Simulation summary

- ScNbTe4 in P-6m2: PBE+D3(BJ) (remark: without LO-TO splitting) highest zone-center phonon frequency 240 cm⁻¹
- cubic Cs2 F6 Pd1 in Fm-3m, No. 225, -1% uniaxial strain along [111]: DFT (r2SCAN) (remark: doubtful) hole mass (harmonic mean over directions) 5.608 m_e
- monoclinic NbTe₂ in C2/m, No. 12, at 6 GPa: PBE+D3(BJ) longest distance from Te to its first shell of neighbours 2.836 Å, change in volume -8.354 %
- tiemannite (HgSe), +3% biaxial strain in the (001) plane: DFT (PBEsol) energy relative to the unstrained cell 5.680 meV/atom, mean in-plane stress, positive in tension 1.060 GPa
- orthorhombic Al1 B3 Ga2 N6 in Amm2, No. 38, at 6 GPa: r²SCAN+D3(BJ) calculated band gap 2.66 eV
- trigonal ordered WS₀.₅Se₁.₅ in P3m1, No. 156, +0.5% uniaxial strain along [1-100]: GFN1-xTB (tight binding) volume 18.4 Å³ per atom
- trigonal S2 Ti1 in P-3m1, No. 164, +1.5% biaxial strain in the (0001) plane: DFT (PBEsol) mean Fermi velocity 3.114 10⁵ m/s
- orthorhombic O5 Sb1 Ta1 in Amm2, No. 38: MACE-MPA-0+D3(BJ) (machine-learned potential) bulk modulus 189 GPa
- trigonal Se2 Zr1 in P-3m1, No. 164, at 3 GPa: GFN1-xTB (tight binding) (remark: doubtful: it relaxed to a cell whose proportions differ from the given one's by over 8%) density of states within about 0.2 eV of the Fermi level 1.362 states/eV per atom, mean Fermi velocity 0.505 10⁵ m/s
- InGaSSe in P3m1, -2.4% biaxial strain in the (0001) plane: PBE+D3(BJ) strain normal to the (0001) plane 1.486 %
- rhombohedral Fe3 Li4 Ni1 O8 in R-3m, No. 166: DFT (r2SCAN) largest spin moment on one atom 4.040 μB
- MgZn6O7 in Imm2, +3% biaxial strain in the (001) plane, other dimensions held: DFT (PBE) mean electron effective mass 0.15 electron masses
- tetragonal Al1 V1 Zn2 in P4/mmm, No. 123, -2% biaxial strain in the (100) plane: PET-MAD-S 1.6 (machine-learned potential) volume 13.4 Å³ per atom
- monoclinic ordered Hf₀.₅Ti₀.₅O₂ in P2₁, No. 4, +1% uniaxial strain along [100]: DFT-LDA (remark: doubtful) mean electron effective mass 4.27 electron masses
- monoclinic ordered Sb₂S₁.₅Te₁.₅ in C2/m, No. 12, +1.2% uniaxial strain along [001]: DFT-LDA volume 28.0 Å³ per atom
- orthorhombic ordered InP₀.₂₅As₀.₇₅ in Cmm2, No. 35: r²SCAN+D3(BJ)-ATM volume 27.5 Å³ per atom
- TiTa2Nb3N6 in P3m1, +0.8% biaxial strain in the (0001) plane: LAK calculated band gap 0.00 eV
- trigonal K₂GeF₆, +0.5% uniaxial strain along [0001]: HSE06@PBE calculated band gap 8.45 eV
- rhombohedral Co3 Mn1 Ni1 in R3m, No. 160: PET-OMat-S (machine-learned potential) volume 10.8 Å³ per atom
- InBNSb in R3m: DFT-LDA volume 16.9 Å³ per atom
- PbSe in P63/mmc: SevenNet-0 (machine-learned potential) volume 37.3 Å³ per atom [measured: PbSe (Fm-3m): volume = 28.45 Å³/atom (120 K, diffraction)]
- In2Al2AsSb3 in Pmm2, -1.6% biaxial strain in the (100) plane: PET-OMAD-S (machine-learned potential) volume 29.4 Å³ per atom
- cubic Co4 N1 in P-43m, No. 215: DFT-LDA net magnetic moment 0.82 μB per atom
- tetragonal Ba2 Nb1 O6 Ti1 in P4/mmm, No. 123, on the lattice of Ba2HfNbO6: DFT (PBE) density of states within about 0.2 eV of the Fermi level 0.237 states/eV per atom